Calculated properties

We ran DFT (r2SCAN) on Ca2O6TaTi in P21/c and found that its volume is 12 Å³ per atom. When trimanganese diphosphide in P42/nmc is calculated with DFT (r2SCAN), the volume is 18 Å³ per atom. When Fe2MoO12Sr5 in R3 is calculated with r2SCAN+U, the volume is 13 Å³ per atom. When B2FeTi2 in Cmmm is calculated with DFT (r2SCAN), the volume is 10 Å³ per atom. When O6Pb2SnZr in R3 is calculated with r2SCANh, the volume is 14 Å³ per atom. We ran DFT (r2SCAN) on BaSr2Zn3Si3 in P-6m2 and found that its volume is 25 Å³ per atom. When GeNaO5Ta in C2/c is calculated with DFT (r2SCAN), the volume is 13 Å³ per atom. As measured, it has a volume of 12.75 Å³/atom (diffraction). When La2Mn3RuSi4 in C2/m is calculated with DFT (r2SCAN), the volume is 18 Å³ per atom. We ran r2SCAN+rVV10 on BiTe3Y in P21/m and found that its volume is 35 Å³ per atom. We ran r2SCAN+U on Rb2LiCoF6 in P-1 and found that its volume is 14 Å³ per atom. We ran DFT (r2SCAN) on potassium tetrabromomercurate(II) in Fd-3m and found that its volume is 38 Å³ per atom. We ran r2SCAN+rVV10 on F5Nb2O7V2 in P1 and found that its volume is 13 Å³ per atom. When AuPtPu in Imma is calculated with DFT-PBE, the volume is 20 Å³ per atom. We ran r2SCAN+rVV10 on Li5O2(O2) in C2/m and found that its volume is 9 Å³ per atom. We ran DFT (r2SCAN) on CoAs2O6 in P-31m and found that its volume is 10 Å³ per atom. When elpasolite Cs2KInF6 in Fm-3m is calculated with hybrid DFT (HSE06), the volume is 20 Å³ per atom. When Rb2Hg3Te4 in Ibam is calculated with DFT-PBE, the volume is 39 Å³ per atom. When Ga3Ge7Mo2Tc3 in I4mm is calculated with DFT (r2SCAN), the volume is 15 Å³ per atom. When Be2CuMn in Fm-3m is calculated with DFT (r2SCAN), the volume is 10 Å³ per atom. We ran DFT (r2SCAN) on BiCuS2 in R-3m and found that its volume is 20 Å³ per atom. Measurements on BiCuS2 (Pnma) find a volume of 21.81 Å³/atom (diffraction). We ran DFT (r2SCAN) on Cr3SiTa2 in P63/mmc and found that its volume is 14 Å³ per atom. We ran DFT (r2SCAN) on MnPb8O in P4/nmm and found that its volume is 28 Å³ per atom. When schafarzikite-type zinc antimonite (spin-unpolarized) is calculated with r2SCAN+U, the volume is 16 Å³ per atom. Experiment gives ZnSb2O4 (P42/mbc) a volume of 15.28 Å³/atom (diffraction). When CoFeO4Si in Cc is calculated with r2SCAN+U, the volume is 12 Å³ per atom.